Formula	Symmetry	Case	Method	Result	measured
GaAl2P3	I-4m2	uniaxial strain ε = +2.4% along [001]	GLLB-SC	theoretical direct gap Eg,dir 3.014 eV	-
Cs2O	Fm-3m	-	PBE0	theoretical direct gap Eg,dir 3.658 eV	Cs2O (R-3m): smallest direct gap = 2.2 eV (powder, 4.2 K, optical absorption)
B3As2Sb	P3m1	-1.5% biaxial strain in the (10-10) plane	evGW0@r2SCAN	theoretical direct gap Eg,dir 2.338 eV	-
Cd3MgSeTe3	R3m	-	HSE06 hybrid DFT	theoretical direct gap Eg,dir 1.345 eV	-
ordered Ba0.5Ca0.5Se	P63/mmc	-	WC	theoretical direct gap Eg,dir 2.324 eV	-
B5N4P	Imm2	-	optB86b-vdW	theoretical direct gap Eg,dir 0.551 eV	-
CaO2	Cmcm	(001) biaxial strain, ε∥ = +3%, ε⊥ = 0	AM05	theoretical direct gap Eg,dir 2.824 eV	-
CsRb2BiF6	R3	-	HISS+SOC	theoretical direct gap Eg,dir 6.280 eV	-
MgAl2O4 spinel	Fd-3m	+2.4% strain along [111], no Poisson relaxation	RS-DDH	theoretical direct gap Eg,dir 8.440 eV	-
Al2B3N5	R3m	at a pressure of 5 GPa	evGW0@PBEsol	theoretical direct gap Eg,dir 5.345 eV	-
Rb2NaLiSe2	P-4m2	on the lattice of Cs2NaLiSe2	M11	theoretical direct gap Eg,dir 7.052 eV	-
CuNO3	R-3c	-	r2SCAN meta-GGA	theoretical direct gap Eg,dir 0.584 eV	-
BSi2As	I-42d	+1.5% biaxial strain in the (001) plane	evGW0@r2SCAN	theoretical direct gap Eg,dir 0.638 eV	-
Mg2GeZnO4	Pmm2	on the lattice of Mg2SnZnO4	QSGW	theoretical direct gap Eg,dir 4.235 eV	-
LaHfNbO6	P-31c	-	HSE12+SOC	theoretical direct gap Eg,dir 5.873 eV	-
Sr4O2SBr2	C2/m	-	HSE06 hybrid DFT	theoretical direct gap Eg,dir 3.598 eV	-
AgAlO2	Pna21	+4.5% strain along [001], no Poisson relaxation	r2SCAN meta-GGA	theoretical direct gap Eg,dir 1.415 eV	-
ScMoN3	Ama2	lattice fixed to that of YMoN3	HSE06 hybrid DFT	theoretical direct gap Eg,dir 1.529 eV	-
LiHfPtIn	F-43m	-	DD-RSH-CAM	theoretical direct gap Eg,dir 2.040 eV	-
YHgO6I	P312	lattice fixed to that of AcHgO6I	GGA-PBEsol	theoretical direct gap Eg,dir 1.091 eV	-
KNaSnF6	P312	-	GGA-PBEsol	theoretical direct gap Eg,dir 5.619 eV	-
HfTi2GeO8	P2/m	-	MS2	theoretical direct gap Eg,dir 2.158 eV	-
Cs4TlBr5	I4	+1% biaxial strain parallel to (001)	HSE06 hybrid DFT	theoretical direct gap Eg,dir 4.886 eV	-
LaHS2	P21/m	-	r2SCAN+D3(BJ)	theoretical direct gap Eg,dir 2.763 eV	-
As4SiS8	F-43m	-	DD-PBE0	theoretical direct gap Eg,dir 2.193 eV	-
Na2MgHgF6	R3	+1% uniaxial strain along [1-100], other dimensions held	evGW0@r2SCAN	theoretical direct gap Eg,dir 7.130 eV	-
YCuS2	P3m1	lattice fixed to that of YCuSe2	HSE06 hybrid DFT	theoretical direct gap Eg,dir 2.940 eV	-
BaZnO2	Cmcm	-	HSE06 hybrid DFT	theoretical direct gap Eg,dir 3.849 eV	-
AgAuCuSbS4	P222	-	GGA-PBEsol	theoretical direct gap Eg,dir 0.342 eV	-
CdB2PbO6	R-3	-	r2SCAN meta-GGA	theoretical direct gap Eg,dir 2.373 eV	-
cubic CdO2	Pa-3	-2.4% biaxial strain parallel to (110)	r2SCANh+SOC	theoretical direct gap Eg,dir 2.895 eV; strain-induced change in total energy 7.643 meV per atom; average in-plane normal stress (+ tensile, − compressive) -4.095 GPa	-
Zn2PN3	Cmc21	+2% biaxial strain in the (010) plane	HSE06 hybrid DFT	theoretical direct gap Eg,dir 4.763 eV	-